Computed values

We ran r2SCAN on the (11-20) face of w-BN (space group P6$_3$mc) (12.8 Å thick film) and found that its electron affinity (EA) is 2.3 eV. In experiments on BN (cubic, F-43m), the electron affinity is -0.3 eV.

When a sheet of W2MoS6 (space group Cm) (2 layers) is calculated with vdW-DF-cx (remark: doubtful), the electron affinity (EA) is 4.2 eV.

We ran WC on the (110) face of B3 AlAs (14.1 Å thick film) and found that its electron affinity (EA) is 4.5 eV. As measured, AlAs (zincblende, F-43m) has an electron affinity of 3.5 eV (298 K).

When the (0001) face of corundum-type In$_2$O$_3$ (space group R-3c) (4.9 Å thick film) is calculated with PBE, the electron affinity (EA) is 4.4 eV. As measured, In2O3 (Ia-3) has an electron affinity of 4.3 eV.

When the (110) surface of xenotime YPO4 (space group I41/amd) (9.7 Å film) is calculated with PBEsol, the electron affinity (EA) is 2.5 eV.

We ran PBE on the (100) surface of Al2BN3 (space group Cmc21) (13.4 Å film) and found that its electron affinity (EA) is 2.1 eV.

When the (11-20) surface of hexagonal La2O2S (space group P-3m1) (6.1 Å film) is calculated with PBE, the electron affinity (EA) is 1.8 eV.

When a thin (100)-oriented layer of SiO$_2$ (~8 Å thick, outermost O replaced by S) is calculated with PBE, the electron affinity (EA) is 2.1 eV.

When the (010) surface of In2AlPAs2 (space group Cm) (8.4 Å film) is calculated with PBEsol+D3(BJ), the electron affinity (EA) is 3.8 eV.

We ran vdW-DF-cx on the (111) face of cuprite Cu$_2$O (12.5 Å thick film) and found that its electron affinity (EA) is 4.5 eV. Experiment gives Cu2O (cuprite, Pn-3m) an electron affinity of 3.2 eV.

When a sheet of Pd2TeSe3 is calculated with HSE06 (remark: doubtful: the step to a band edge, which was taken from another method's bands, may not hold here), the electron affinity (EA) is 3.9 eV.

We ran PBE on the (11-20) face of trigonal Al$_2$GaP$_2$As (space group P3m1) (7.9 Å thick film) and found that its electron affinity (EA) is 4.2 eV.